Computed values

With DFT-LDA, we obtain for Ca2CuO3 (Immm) a ΔEf of -2.5 eV per atom.
Calculations on orthorhombic Th2Se5 (thorium selenide) (No. 60) with vdW-DF2 yield a unit-cell parameter a of 8.311 Å, a cell length b of 11.037 Å and a unit-cell edge length c of 8.327 Å. Measurements on Th2Se5 (Pbcn) find a = 7.922, b = 10.716, c = 7.938 Å (diffraction, on the paper's own axes).